ThCr2Si2-type LaCo2P2 (I4/mmm, no. 139) by DFT (PBEsol) -> net magnetic moment μ 0.2 μ_B/atom; vs measured: net moment = 0.184 μB/atom (at 2 K, from Arrott plots of the magnetisation, on a single crystal)
trigonal Hf2N2Se (P-3m1, no. 164) by DFT (r2SCAN) -> mean atomic volume 15 Å³/atom